Computed values

We ran HSE06 on rhombohedral ordered Hg$_{0.2}$Zn$_{0.8}$Te (R3m) (at p = 2 GPa) and found that its lowest zone-center optical phonon frequency (negative if imaginary) is 21.74 1/cm.

We ran rVV10 on monoclinic ScSb$_3$SeTe$_5$ (Pm) and found that its lowest zone-center optical phonon frequency (negative if imaginary) is 41.03 1/cm.

When orthorhombic V$_5$Si (Cmmm) is calculated with HSE06, the lowest zone-center optical phonon frequency (negative if imaginary) is 152.1 1/cm.

We ran r2SCAN on InGa3P2Sb2 (R3m) (+1.5% shear strain between [11-20] and [1-100]) and found that its lowest zone-center optical phonon frequency (negative if imaginary) is 31.66 1/cm.

When tetragonal SrAg$_2$Se$_2$ (I4/mmm) is calculated with N12, the lowest zone-center optical phonon frequency (negative if imaginary) is 64.54 1/cm.

We ran LDA on rhombohedral Pb$_2$TeBr$_2$ (R$\bar{3}$m) and found that its lowest zone-center optical phonon frequency (negative if imaginary) is 43.85 1/cm.

We ran MACE-MPA-0 (machine-learned potential) on tetragonal LaYCuZn (P4mm) and found that its lowest zone-center optical phonon frequency (negative if imaginary) is 63.87 1/cm.

We ran HSE06 on orthorhombic TiAl$_2$ (Cmmm) ((100) in-plane biaxial strain of -3%, no out-of-plane cell relaxation) and found that its lowest zone-center optical phonon frequency (negative if imaginary) is 235.2 1/cm.

We ran r2SCAN+rVV10 on alpha-lead monoxide (+3% (110) biaxial strain) and found that its lowest zone-center optical phonon frequency (negative if imaginary) is 79.87 1/cm.

When cubic Ba$_2$SiGeO$_6$ (Fm$\bar{3}$m) is calculated with rigid-ion Morse (force field), the lowest zone-center optical phonon frequency (negative if imaginary) is -63.99 1/cm.

When rhombohedral Ga$_3$Al$_2$P$_2$Sb$_3$ (R3m) (under +2.25% shear between [11$\bar{2}$0] and [1$\bar{1}$00]) is calculated with r2SCAN, the lowest zone-center optical phonon frequency (negative if imaginary) is 37.68 1/cm.

When rhombohedral Ir$_2$CoAl$_4$ (R$\bar{3}$m) is calculated with HSE06, the lowest zone-center optical phonon frequency (negative if imaginary) is 74.20 1/cm.

When rhombohedral Ti$_2$GeO (R3m) is calculated with PBEsol, the lowest zone-center optical phonon frequency (negative if imaginary) is 107.4 1/cm.

We ran BEEF-vdW on Ti3Au (P4/mmm) (+2% biaxial strain in the (001) plane) and found that its lowest zone-center optical phonon frequency (negative if imaginary) is 100.7 1/cm.

We ran SevenNet-0 (machine-learned potential) on rhombohedral NiPtF$_6$ (R$\bar{3}$) (-0.75% (10$\bar{1}$0) biaxial strain) and found that its lowest zone-center optical phonon frequency (negative if imaginary) is 130.1 1/cm.

When orthorhombic MoIr$_5$ (Cmmm) (in the CrIr$_5$ lattice) is calculated with PBEsol, the lowest zone-center optical phonon frequency (negative if imaginary) is 126.0 1/cm.

In the lab, SrMoO4 (I41/a) shows a refractive index of 1.91 (at 589 nm). We ran PBEsol on tetragonal strontium molybdate and found that its lowest zone-center optical phonon frequency (negative if imaginary) is 90.49 1/cm, its relative permittivity ε$_r$ (electronic contribution, averaged over directions) is 3.746, its long-wavelength refractive index n$_∞$ averaged over polarisation directions is 1.935 and its optical birefringence (extraordinary minus ordinary) is 0.008.

We ran PET-OMAD-S (machine-learned potential) on tetragonal Pd$_4$Se (P$\bar{4}$2$_1$c) (uniaxial strain ε = +2.4% along [001]) and found that its lowest zone-center optical phonon frequency (negative if imaginary) is 58.54 1/cm.

As measured, unstrained BaO2 (I4/mmm) has a refractive index of 1.85 (at 589 nm, greatest principal value). We ran PBEsol on tetragonal barium peroxide (under +1.2% shear between [001] and [110]) and found that its lowest zone-center optical phonon frequency (negative if imaginary) is 161.4 1/cm, its relative permittivity ε$_r$ (electronic contribution, averaged over directions) is 3.675 and its long-wavelength refractive index n$_∞$ averaged over polarisation directions is 1.917.

We ran r2SCAN on monoclinic PbCd$_3$S$_4$ (Cm) (+2% (100) biaxial strain) and found that its lowest zone-center optical phonon frequency (negative if imaginary) is 31.82 1/cm.

When AuAl3As2Se2 (P-4m2) is calculated with r2SCAN, the lowest zone-center optical phonon frequency (negative if imaginary) is -30.56 1/cm.

When trigonal NbWSSe$_3$ (P3m1) is calculated with r2SCAN+D3(BJ), the lowest zone-center optical phonon frequency (negative if imaginary) is 23.08 1/cm.

We ran MACE-MPA-0 (machine-learned potential) on Pb2MgSnSe4 (P2/m) and found that its lowest zone-center optical phonon frequency (negative if imaginary) is 29.49 1/cm.

When tetragonal Mn$_2$AlGe (I4mm) is calculated with PET-OMat-S (machine-learned potential), the lowest zone-center optical phonon frequency (negative if imaginary) is 104.9 1/cm.

When GeO2 (P42/mnm) is measured, the thermal conductivity is 52.9 W/(m K) (film, 1100 nm, along c, 300 K, time-domain thermoreflectance). We ran PBEsol on monoclinic GeO$_2$ (germania) (C2/m) and found that its lowest zone-center optical phonon frequency (negative if imaginary) is 135.9 1/cm, its κ$_l$,avg (300 K) is 28.25 W/(m K) and its lattice thermal conductivity (κ$_{xx}$ + κ$_{yy}$ + κ$_{zz}$)/3 at 300 K with one isotope per element is 29.28 W/(m K).

We ran r2SCAN on cubic MgMoRuIr (F$\bar{4}$3m) and found that its lowest zone-center optical phonon frequency (negative if imaginary) is 134.7 1/cm.

When tetragonal BaPtNiAs$_2$ (I$\bar{4}$m2) is calculated with SevenNet-0 (machine-learned potential), the lowest zone-center optical phonon frequency (negative if imaginary) is -27.33 1/cm.

We ran r2SCAN on trigonal SrRu$_2$O$_6$ (P$\bar{3}$1m) ((0001) in-plane biaxial strain of -4.5%, no out-of-plane cell relaxation) and found that its lowest zone-center optical phonon frequency (negative if imaginary) is 38.98 1/cm.

We ran SevenNet-l3i5+D3(BJ) (machine-learned potential) on LiZnSbO4 (I-4) and found that its lowest zone-center optical phonon frequency (negative if imaginary) is 134.3 1/cm.

When perovskite gadolinium scandate (+3% strain along the [100] axis, no transverse cell relaxation) is calculated with SevenNet-l3i5 (machine-learned potential), the lowest zone-center optical phonon frequency (negative if imaginary) is 66.30 1/cm.

When orthorhombic Zn$_3$Al$_5$ (Cmmm) is calculated with PET-OMAD-S (machine-learned potential), the lowest zone-center optical phonon frequency (negative if imaginary) is 86.59 1/cm.

When orthorhombic AlB$_2$P$_2$As (Imm2) (at p = 5 GPa) is calculated with r2SCAN, the lowest zone-center optical phonon frequency (negative if imaginary) is 120.1 1/cm.